When CaCu5-type Cu$_5$La (P6/mmm) is calculated with r2SCAN+rVV10, the volume is 15.3 Å³ per atom. We ran r2SCAN on Nb$_2$ScAs (Cmcm) and found that its volume is 18.4 Å³ per atom. In the lab, InLa3S6 (P21212) shows a volume of 24.05 Å³/atom (diffraction). When InLa$_3$S$_6$ (Pnn2) is calculated with r2SCAN, the volume is 24.4 Å³ per atom. We ran r2SCAN on RhBiTe (P2$_1$3) and found that its volume is 23.6 Å³ per atom.